DFT results

Compound	Space group	Case	Functional	Remark	Calculated band gap [eV]	observed
(11$\bar{2}$0) alpha-BeO surface	-	film 5.4 angstroms in thickness	PW91	-	5.83	bulk BeO (wurtzite, P63mc): band gap 10.6 eV
CdHgZnTe$_{3}$	Cm	-	HSE06@PBE	-	0.87	-
(11$\bar{2}$0) Ga$_{2}$AlPAs$_{2}$ surface	P3m1	film 10.0 angstroms in thickness	HSE06@PBE	-	1.53	-
(110) AlCu surface	P4/mmm	film 7.9 angstroms in thickness	LDA	-	0.00	bulk AlCu (C2/m): band gap 0 eV (metallic, no gap)
ZrNiGe$_{2}$	Pmn2$_{1}$	-	GGA-PBE	-	0.00	-
ZrGeO4	I41/a	(001) surface, 10.5 Å film	HSE06@PBE	-	5.76	-
(001) GeSiO$_{4}$ surface	P2/c	film 4.7 angstroms in thickness	r²SCAN	-	4.27	-
(010) YScInN$_{3}$ surface	Imm2	film 7.1 angstroms in thickness	HSE	-	2.26	-
ZnCdC2O6	R-3	-	HSE06@PBE	-	5.27	-
CsRb$_{3}$Br$_{2}$I$_{2}$	I4mm	-	GGA-PBEsol	-	3.40	-
LiGaS2	-	(11-20) film, about 8 Å thick (on the ordered crystal's own axes), with O for the outermost S	PBE0@PBE	-	4.16	-
K2Se3	Cmc21	-	HSE06@PBE	-	1.33	-
Ge$_{2}$Bi$_{2}$Te$_{5}$	Cm	-	GGA-PBE	-	0.27	-
HfTiNbN$_{3}$	I4mm	-	GGA-PBEsol	-	0.00	-
cubic BaCl2	Fm-3m	(111) surface, 12.8 Å film	LDA	-	4.97	-
In$_{2}$SeS	R3m	nanosheet, 1-layer	PBE+D3(BJ)	-	1.72	-
(11$\bar{2}$0) BiSb surface	R3m	film 11.1 angstroms in thickness	GGA-PBE	doubtful: the gap is so narrow that the bands may be crossed or inverted	0.08	-
(111) Cu surface	Fm$\bar{3}$m	film 4.1 angstroms in thickness	GGA-PBEsol	-	0.00	bulk Cu (Fm-3m): band gap 0 eV (a metal, no gap)
In2TeSe	P3m1	-	HSE06@PBE	-	0.72	-
(11$\bar{2}$0) Pb$_{2}$SnCd$_{2}$S$_{5}$ surface	R3m	film 8.0 angstroms in thickness	HSE03	-	1.84	-
Ga$_{3}$PAs$_{2}$	P3m1	-	LDA	-	0.86	-
cuprite (Cu$_{2}$O)	-	(111) surface plane, film 12.5 angstroms in thickness	HSE03	-	1.51	bulk Cu2O (Pn-3m): band gap 2.02 eV
rock-salt CaO	-	-	PBE+D3(BJ)	-	3.64	band gap 7.0 eV
(010) Ag$_{2}$CuSn surface	P2$_{1}$/m	film 4.6 angstroms in thickness	GGA-PBEsol	-	0.00	-
(100) LaScAl$_{2}$O$_{6}$ surface	Imm2	film 10.6 angstroms in thickness	HSE	doubtful: the cells may differ in a second way, such as a distortion that only some of them made, so their differences needn't come from the stated change	4.91	-
Ga$_{3}$TeSe$_{2}$	-	nanosheet	HSE	-	2.37	-
(11$\bar{2}$0) InAlN$_{2}$ surface	R3m	film 5.0 angstroms in thickness	HSE06@PBE	-	1.57	Al0.5In0.5N (alloy, wurtzite, P63mc): optical gap 2.56 eV (film, sputtered on sapphire, degenerate n-type 10^20-10^21 cm-3, Burstein-Moss shifted)
InAl$_{5}$N$_{3}$P$_{3}$	P1	-	LDA	-	0.00	-
ZrS2	P-3m1	sheet, 3 layers	HSE06@PBE	-	1.96	bulk ZrS2 (1T, P-3m1): band gap 1.7 eV
(101) tetragonal BaZn$_{2}$As$_{2}$ surface	-	film 7.8 angstroms in thickness	GGA-PBE	-	0.82	bulk BaZn2As2 (tetragonal ThCr2Si2-type (beta), I4/mmm): band gap 0.23 eV (ceramic, four-probe dc conductivity)
(001) ZrTiO$_{4}$ surface	P2$_{1}$	film 15.4 angstroms in thickness	RPBE	-	2.61	bulk ZrTiO4 (alloy, Pbcn): band gap 3.65 eV (diffuse reflectance at room temperature)
CoAg2Cu	C2/m	-	PW91	-	0.00	-